1. monoclinic Ni3Pd3Sn2 in Pm, #6: DFT (LDA) volume 13.7 Å³/atom
2. SrBaRhO4 in I4mm, -2.4% biaxial strain in the (001) plane: PET-OMat-S (machine-learned potential) volume 14.5 Å³/atom
3. trigonal HfTiNbN3 in P-3m1, #164: PET-OMAD-S (machine-learned potential) volume 10.4 Å³/atom
4. polar orthorhombic ZrO2: rigid-ion Morse (force field) volume 11.4 Å³/atom; vs lab value: volume = 11.28 Å³/atom (diffraction)
5. tetragonal LaFeSi in P4/nmm, #129, at 15 GPa: PET-MAD-S 1.6 (machine-learned potential) volume 16.5 Å³/atom
6. wurtzite AlN, -1.6% biaxial strain parallel to (0001): SevenNet-l3i5 (machine-learned potential) volume 10.4 Å³/atom; vs lab value: unstrained AlN (P63mc): volume = 10.43 Å³/atom (diffraction)
7. cubic LaPd3Se4 in Pm-3n, #223, -1.5% biaxial strain parallel to (110): PET-MAD-S 1.6 (machine-learned potential) volume 21.8 Å³/atom
8. rock-salt GdBi, +1.6% biaxial strain parallel to (111): DFT-PBEsol volume 31.6 Å³/atom
9. layered perovskite RbLaTa2O7: SevenNet-l3i5 (machine-learned potential) volume 15.8 Å³/atom
10. cubic VFe10Pd12C6 in F-43m, #216: DFT-PBE volume 11.9 Å³/atom
11. Mg2CdSnO4 in Pm, at 2 GPa: rev-vdW-DF2 volume 12.7 Å³/atom
12. Ag6AlSn in Pmm2: MACE-MPA-0 (machine-learned potential) volume 18.3 Å³/atom
13. Y2SSe2 in P-6m2, +1% biaxial strain in the (0001) plane: DFT-PBEsol volume 29.5 Å³/atom
14. wurtzite InSb, -1% biaxial strain parallel to (10-10): DFT-PBE volume 36.1 Å³/atom; vs lab value: unstrained InSb (F-43m): volume = 33.98 Å³/atom (diffraction)
15. trigonal WMoS3Te in P3m1, #156, +3% biaxial strain parallel to (0001): PET-OMat-S+D3(BJ) (machine-learned potential) volume 19.8 Å³/atom
16. trigonal NbSiC2 in P3m1, #156: DFT-PBEsol volume 12.2 Å³/atom
17. trigonal Ge4Si5C3 in P3m1, #156, at 4 GPa: PBE+D3(BJ) volume 16.2 Å³/atom
18. tetragonal CuAlTi2O6 in P4/mmm, #123: DFT (LDA) volume 10.5 Å³/atom
19. Sr2HfTiO6 in P4/mmm: CHGNet 0.3.0+D3(BJ) (machine-learned potential) volume 13.0 Å³/atom
20. trigonal In2Ga3AsN6 in P3m1, #156: GFN1-xTB (tight binding) volume 14.8 Å³/atom
21. orthorhombic RuNbO4 in Cmmm, #65: DFT (r2SCAN) volume 11.3 Å³/atom
22. alpha2-Ti3Ga, ε_[11-20] = +0.75%, uniaxial: PET-MAD-S 1.6+D3(BJ) (machine-learned potential) volume 15.9 Å³/atom; vs lab value: unstrained Ti3Ga (P63/mmc): volume = 16.54 Å³/atom (diffraction)
23. rhombohedral ScF3 in R-3c, #167: PET-OMat-S (machine-learned potential) volume 16.8 Å³/atom; vs lab value: ScF3 (Pm-3m): volume = 16.15 Å³/atom (300 K, diffraction)
24. Sb2SSeTe in R3m: DFT (LDA) volume 26.2 Å³/atom